Formula	Space group	Method	Result	observed
tetragonal KBH₄	-	r2SCAN shifted to the HSE06 gap	long-wavelength refractive index 1.51; optical permittivity ε_opt 2.29; refractive index at 589 nm 1.53; optical birefringence (λ → ∞) 0.003; birefringence at a wavelength of 589 nm 0.003; Abbe no. 50	KBH4 (Fm-3m): refractive index = 1.494
K3TiS3	C2/m	r2SCAN+rVV10 shifted to the HSE06 gap	long-wavelength refractive index 2.02; optical permittivity ε_opt 4.09; refractive index at 589 nm 2.14; optical birefringence (λ → ∞) 0.206; birefringence at a wavelength of 589 nm 0.329; lowest photon energy with direct absorption coefficient α_dir ≥ 1 μm⁻¹ 1.77 eV	-
Nd3ReO7	Cmcm	r2SCAN shifted to the HSE06 gap	long-wavelength refractive index 2.23; optical permittivity ε_opt 4.96; refractive index at 589 nm 2.12; optical birefringence (λ → ∞) 0.083; birefringence at a wavelength of 589 nm 0.670; lowest photon energy with direct absorption coefficient α_dir ≥ 1 μm⁻¹ 1.75 eV	-
Cs₂PuI₅Cl	I4mm	r2SCAN+rVV10 shifted to the HSE06 gap	long-wavelength refractive index 2.14; optical permittivity ε_opt 4.60; refractive index at 589 nm 1.73; optical birefringence (λ → ∞) 0.048; birefringence at a wavelength of 589 nm 0.277; lowest photon energy with direct absorption coefficient α_dir ≥ 1 μm⁻¹ 1.51 eV	-
Cs3CoBr5	I4/mcm	r2SCAN+U+rVV10 shifted to the HSE06 gap	long-wavelength refractive index 1.72; optical permittivity ε_opt 2.95; refractive index at 589 nm 1.75; optical birefringence (λ → ∞) 0.001; birefringence at a wavelength of 589 nm 0.002; Abbe no. 35	-
CsAuPSe₂S	C2/m	r2SCAN+rVV10 shifted to the HSE06 gap	long-wavelength refractive index 2.35; optical permittivity ε_opt 5.51; refractive index at 589 nm 2.53; optical birefringence (λ → ∞) 0.164; birefringence at a wavelength of 589 nm 0.263; lowest photon energy with direct absorption coefficient α_dir ≥ 1 μm⁻¹ 2.39 eV	-
bismuth tantalum oxide (Bi₄Ta₂O₁₁)	P-1	r2SCAN shifted to the HSE06 gap	long-wavelength refractive index 2.31; optical permittivity ε_opt 5.35; refractive index at 589 nm 2.40; optical birefringence (λ → ∞) 0.038; birefringence at a wavelength of 589 nm 0.040; Abbe no. 21	-
calcium cadmium iron fluoride (CaCdFeF₆)	P4₂nm	r2SCAN+U shifted to the HSE06 gap	long-wavelength refractive index 1.50; optical permittivity ε_opt 2.26; refractive index at 589 nm 1.52; optical birefringence (λ → ∞) 0.022; birefringence at a wavelength of 589 nm 0.025; Abbe no. 58	-
tungsten molybdenum sulfide (WMo₃S₈)	P-6m2	r2SCAN+rVV10 shifted to the HSE06 gap	long-wavelength refractive index 3.43; optical permittivity ε_opt 11.7; refractive index at 589 nm 4.35; optical birefringence (λ → ∞) 0.777; birefringence at a wavelength of 589 nm 1.745; lowest photon energy with direct absorption coefficient α_dir ≥ 1 μm⁻¹ 2.08 eV	-
barium copper zirconium sulfide (BaCu₂ZrS₄)	I222	r2SCAN shifted to the HSE06 gap	long-wavelength refractive index 2.47; optical permittivity ε_opt 6.09; refractive index at 589 nm 2.71; optical birefringence (λ → ∞) 0.084; birefringence at a wavelength of 589 nm 0.125; lowest photon energy with direct absorption coefficient α_dir ≥ 1 μm⁻¹ 2.35 eV	-
Tl₂TeAt₄	I4/mmm	r2SCAN+rVV10 shifted to the HSE06 gap	long-wavelength refractive index 2.87; optical permittivity ε_opt 8.22; refractive index at 589 nm 3.54; optical birefringence (λ → ∞) 0.789; birefringence at a wavelength of 589 nm 1.477; lowest photon energy with direct absorption coefficient α_dir ≥ 1 μm⁻¹ 1.88 eV	-
manganese tungsten oxide (MnWO₄)	C2/c	r2SCAN+U shifted to the HSE06 gap	long-wavelength refractive index 2.19; optical permittivity ε_opt 4.79; refractive index at 589 nm 2.27; optical birefringence (λ → ∞) 0.245; birefringence at a wavelength of 589 nm 0.293; Abbe no. 18	MnWO4 (huebnerite, P2/c): refractive index = 2.22 (at 589 nm); MnWO4 (hübnerite, P2/c): size of the birefringence = 0.13 (single crystal, at 589 nm); MnWO4 (monoclinic wolframite-type, P2/c): electronic permittivity = 5.59 (single crystal, along a, 10 K, polarized infrared reflectivity)
ZnTeO₄	C2/c	r2SCAN shifted to the HSE06 gap	long-wavelength refractive index 1.85; optical permittivity ε_opt 3.43; refractive index at 589 nm 1.89; optical birefringence (λ → ∞) 0.089; birefringence at a wavelength of 589 nm 0.100; Abbe no. 31	-
lithium technetium fluoride (LiTcF₆)	Fm-3m	r2SCAN shifted to the HSE06 gap	long-wavelength refractive index 1.67; optical permittivity ε_opt 2.80; refractive index at 589 nm 2.07; lowest photon energy with direct absorption coefficient α_dir ≥ 1 μm⁻¹ 2.03 eV; computed absorption onset relative to the band gap 0.28 eV; lowest photon energy with direct absorption coefficient α_dir ≥ 10 μm⁻¹ 2.03 eV	-
potassium calcium yttrium chloride (KCaYCl₆)	P-31c	r2SCAN+rVV10 shifted to the HSE06 gap	long-wavelength refractive index 1.64; optical permittivity ε_opt 2.68; refractive index at 589 nm 1.66; optical birefringence (λ → ∞) 0.016; birefringence at a wavelength of 589 nm 0.017; Abbe no. 44	-
CsSb	P212121	r2SCAN+rVV10 shifted to the HSE06 gap	long-wavelength refractive index 2.72; optical permittivity ε_opt 7.40; refractive index at 589 nm 3.12; optical birefringence (λ → ∞) 0.541; birefringence at a wavelength of 589 nm 0.483; lowest photon energy with direct absorption coefficient α_dir ≥ 1 μm⁻¹ 1.20 eV	-
K₂Ru(SO₄)₂·6H₂O	P2₁/c	r2SCAN shifted to the HSE06 gap	long-wavelength refractive index 1.54; optical permittivity ε_opt 2.38; refractive index at 589 nm 1.55; optical birefringence (λ → ∞) 0.013; birefringence at a wavelength of 589 nm 0.013; Abbe no. 78	-
barium holmium cobalt oxide (BaHoCo₄O₇)	Cmc2₁	r2SCAN+U shifted to the HSE06 gap	long-wavelength refractive index 2.06; optical permittivity ε_opt 4.24; refractive index at 589 nm 2.26; optical birefringence (λ → ∞) 0.046; birefringence at a wavelength of 589 nm 0.058; lowest photon energy with direct absorption coefficient α_dir ≥ 1 μm⁻¹ 2.18 eV	-
C3HO6Tb	Pnma	r2SCAN+rVV10 shifted to the HSE06 gap	long-wavelength refractive index 1.71; optical permittivity ε_opt 2.91; refractive index at 589 nm 1.73; optical birefringence (λ → ∞) 0.020; birefringence at a wavelength of 589 nm 0.025; Abbe no. 49	-
rubidium zinc palladium fluoride (Rb₂Zn₃PdF₁₂)	R-3m	r2SCAN shifted to the HSE06 gap	long-wavelength refractive index 1.60; optical permittivity ε_opt 2.57; refractive index at 589 nm 1.66; optical birefringence (λ → ∞) 0.029; birefringence at a wavelength of 589 nm 0.034; lowest photon energy with direct absorption coefficient α_dir ≥ 1 μm⁻¹ 2.80 eV	-
sodium nickel fluoride (NaNiF₃)	Cmcm	r2SCAN+U shifted to the HSE06 gap	long-wavelength refractive index 1.48; optical permittivity ε_opt 2.20; refractive index at 589 nm 1.49; optical birefringence (λ → ∞) 0.015; birefringence at a wavelength of 589 nm 0.016; Abbe no. 75	NaNiF3 (Pnma): refractive index = 1.462 (at 589 nm)
Hg₃SnO₂F₆	P-3m1	r2SCAN+rVV10 shifted to the HSE06 gap	long-wavelength refractive index 1.71; optical permittivity ε_opt 2.93; refractive index at 589 nm 1.74; optical birefringence (λ → ∞) 0.153; birefringence at a wavelength of 589 nm 0.171; Abbe no. 28	-
lithium thallium plutonium sulfide (Li₂Tl₂PuS₄)	C2/m	r2SCAN shifted to the HSE06 gap	long-wavelength refractive index 2.63; optical permittivity ε_opt 6.94; refractive index at 589 nm 3.03; optical birefringence (λ → ∞) 0.200; birefringence at a wavelength of 589 nm 0.326; lowest photon energy with direct absorption coefficient α_dir ≥ 1 μm⁻¹ 1.83 eV	-
cubic Mn₃B₇O₁₃Br boracite	-	r2SCAN+U shifted to the HSE06 gap	long-wavelength refractive index 1.76; optical permittivity ε_opt 3.09; refractive index at 589 nm 1.78; Abbe no. 60; lowest photon energy with direct absorption coefficient α_dir ≥ 1 μm⁻¹ 5.73 eV; computed absorption onset relative to the band gap 0.31 eV	-
Yb2Te4O11	C2/c	r2SCAN shifted to the HSE06 gap	long-wavelength refractive index 1.96; optical permittivity ε_opt 3.85; refractive index at 589 nm 2.00; optical birefringence (λ → ∞) 0.171; birefringence at a wavelength of 589 nm 0.178; Abbe no. 37	-
Ca₄Te₂SeS	P2/m	r2SCAN+rVV10 shifted to the HSE06 gap	long-wavelength refractive index 2.35; optical permittivity ε_opt 5.51; refractive index at 589 nm 2.50; optical birefringence (λ → ∞) 0.004; birefringence at a wavelength of 589 nm 0.005; lowest photon energy with direct absorption coefficient α_dir ≥ 1 μm⁻¹ 3.14 eV	-
zirconium selenide (ZrSe₂)	P6₃/mmc	r2SCAN+rVV10 shifted to the HSE06 gap	long-wavelength refractive index 3.20; optical permittivity ε_opt 10.3; refractive index at 589 nm 3.86; optical birefringence (λ → ∞) 0.129; birefringence at a wavelength of 589 nm 1.646; lowest photon energy with direct absorption coefficient α_dir ≥ 1 μm⁻¹ 1.41 eV	-
C16H24MnN6O10S4	P-1	r2SCAN+rVV10 shifted to the HSE06 gap	long-wavelength refractive index 1.79; optical permittivity ε_opt 3.19; refractive index at 589 nm 1.84; optical birefringence (λ → ∞) 0.441; birefringence at a wavelength of 589 nm 0.523; Abbe no. 19	-
yttrium bismuth fluoride (YBiF₆)	Fm-3m	r2SCAN shifted to the HSE06 gap + SOC	long-wavelength refractive index 1.48; optical permittivity ε_opt 2.19; refractive index at 589 nm 1.50; Abbe no. 38; lowest photon energy with direct absorption coefficient α_dir ≥ 1 μm⁻¹ 5.67 eV; computed absorption onset relative to the band gap 0.00 eV	-
K2HfSb2O6	P-3m1	r2SCAN+rVV10 shifted to the HSE06 gap	long-wavelength refractive index 1.88; optical permittivity ε_opt 3.52; refractive index at 589 nm 1.93; optical birefringence (λ → ∞) 0.074; birefringence at a wavelength of 589 nm 0.089; Abbe no. 23	-
copper molybdenum selenide (Cu₂MoSe₄)	I-42m	r2SCAN+rVV10 shifted to the HSE06 gap	long-wavelength refractive index 3.03; optical permittivity ε_opt 9.15; refractive index at 589 nm 4.21; optical birefringence (λ → ∞) 0.231; birefringence at a wavelength of 589 nm 0.149; lowest photon energy with direct absorption coefficient α_dir ≥ 1 μm⁻¹ 1.82 eV	-
FrCl4F	C2/m	r2SCAN+rVV10 shifted to the HSE06 gap	long-wavelength refractive index 1.74; optical permittivity ε_opt 3.04; refractive index at 589 nm 1.80; optical birefringence (λ → ∞) 0.695; birefringence at a wavelength of 589 nm 0.810; lowest photon energy with direct absorption coefficient α_dir ≥ 1 μm⁻¹ 3.87 eV	-